First-principles data

Calculations on manganese selenide (Mn3Se4) in Cmmm with r2SCAN yield a ΔE_f of -0.80 eV atom⁻¹.
Calculations on osmium platinum indium phosphide (Os4Pt4In2P) in P4/mmm with r2SCAN yield a magnetization M of 0.00 μ_B/atom.
With HSE06, we obtain for Mg2 S4 Si1 in Pc a calculated smallest direct band-gap energy E_g,dir of 4.30 eV.
Calculations on lithium nickel silicide (Li2NiSi) in P4/nmm with r2SCAN yield a magnetization M of 0.00 μ_B/atom.
Calculations on Cl2·2H2O in P21/c with r2SCAN+D4 yield a magnetization M of 0.00 μ_B/atom.
With HSE06, we obtain for Br1 H1 S1 in P2_1 a calculated smallest direct band-gap energy E_g,dir of 2.72 eV.
Calculations on lithium tetrafluoroaurate in C2/m with HSE06 yield a calculated smallest direct band-gap energy E_g,dir of 4.27 eV.
Calculations on tetragonal sodium tantalate in P4/mbm with r2SCAN yield a magnetization M of 0.00 μ_B/atom.
Calculations on (SBr3)(SO3Br) in P-1 with r2SCAN+D4 yield a magnetization M of 0.00 μ_B/atom.
Calculations on Cl3 Li4 Nb1 S2 in P-6m2 with HSE06 yield a calculated smallest direct band-gap energy E_g,dir of 1.67 eV.
Calculations on lithium scandium zirconium oxide (LiScZrO4) in P2_1 with r2SCAN yield a ρ of 4.12 g/cm3, an E_compound − E_competing phases of 39 meV per atom and a cohesive energy per atom of 6.66 eV atom⁻¹.
Calculations on barium hafnium vanadium oxide (BaHfV2O8) in C2/m with r2SCAN yield a cell volume per atom of 16.3 Å³/atom.
Calculations on tantalum palladium hydride (Ta3PdH3) in P4/mmm with PBE yield a ΔE_f of -0.15 eV atom⁻¹.
With r2SCAN, we obtain for silver mercury gold sulfide (AgHgAuS2) in P2_1 a bulk modulus B of 58 GPa.
With r2SCAN+U+rVV10, we obtain for orthorhombic La2CoO4 a cell volume per atom of 13.8 Å³/atom. In the lab, La2CoO4 (Cmce) shows a volume of 13.50 Å³/atom (diffraction).
With r2SCAN+rVV10, we obtain for boron nitride in P6_3/mmc a ΔE_f of -1.40 eV atom⁻¹. In the lab, it shows a formation enthalpy of -254.4 kJ/mol (hexagonal, 298 K).
Calculations on VAuAl intermetallic in P6_3/mmc (nonmagnetic calculation) with r2SCAN yield an elastic shear modulus of 45 GPa and an elastic modulus of 125 GPa.
Calculations on tantalum osmium germanide (Ta4Os2Ge3) in Amm2 with r2SCAN yield a calculated bandgap energy of 0.00 eV.
With r2SCAN, we obtain for NaInSn3 intermetallic in P2/m a magnetization M of 0.00 μ_B/atom.
With r2SCAN with spin-orbit coupling, we obtain for rubidium copper arsenide (Rb3Cu3As2) in R-3m a VBM spin splitting (r2SCAN) of 0.000 meV, an α_R (VBM, r2SCAN) of 0.00 eV Å, a r²SCAN spin-splitting energy ΔE at the CBM of 0.000 meV, a r2SCAN Rashba coefficient α_R at the CBM of 0.00 eV Å and a valley splitting energy at the top of the valence band with the r2SCAN meta-GGA of 0.000 meV.
Calculations on ordered KMg0.5Zn0.5F3 in P4/mmm with HSE06 yield a calculated bandgap energy of 7.57 eV.
Calculations on europium chromium oxide (Eu2CrO4) in I4/mmm with r2SCAN yield a calculated bandgap energy of 0.00 eV.
Calculations on N8 P3 V3 in R-3m (nonmagnetic calculation) with PBE yield a bulk modulus B of 280 GPa.
With r2SCAN+rVV10, we obtain for ordered Mg0.4Cd0.6S in I-4m2 a magnetization M of 0.00 μ_B/atom.
With r2SCAN+rVV10, we obtain for Cd4 Mn2 Sb2 Te3 in P3m1 a highest magnetic moment on any atom of 4.29 μ_B, a magnetic polarization J of 0.00 T, a Fermi-level spin polarization magnitude of 13 % and an energy change from FM to the most stable non-FM ordering of -195 meV per magnetic atom.
With r2SCAN, we obtain for La2Rh9B6 in P6/mmm a ρ of 8.94 g/cm3, an E_compound − E_competing phases of -84 meV per atom, a cohesive energy per atom of 6.24 eV atom⁻¹ and a DOS(E_F) of 0.22 per eV per atom.
Calculations on zinc manganese oxide (ZnMn2O3) in I-4m2 with r2SCAN yield a calculated bandgap energy of 0.38 eV.
Calculations on Na2 Se3 Si1 in C2/m with r2SCAN yield a ΔE_f of -0.84 eV atom⁻¹.
With r2SCAN+rVV10, we obtain for lithium metaborate in Pmc2_1 a calculated bandgap energy of 7.13 eV. Experiment gives LiBO2 (P21/c) an optical gap of 7.56 eV (vacuum-UV transmission cutoff).
With a study of an altermagnet's splitting in HSE06 (with r2SCAN+U's k-mesh correction), we obtain for calcium chromium molybdenum oxide (Ca2CrMoO6) in P2_1/c (remark: from a coarse k-mesh) an average altermagnetic splitting ⟨ΔE⟩ from HSE06 of 0.019 eV.
Calculations on beryllium hafnium fluoride (BeHfF6) in Fm-3m with PBE0 yield a cell volume per atom of 13.2 Å³/atom.
With PBE, we obtain for magnesium iron germanide (MgFe3Ge2) in P6/mmm a ρ of 6.40 g/cm3, an E_compound − E_competing phases of 101 meV per atom, a cohesive energy per atom of 4.01 eV atom⁻¹ and a DOS(E_F) of 0.65 per eV per atom.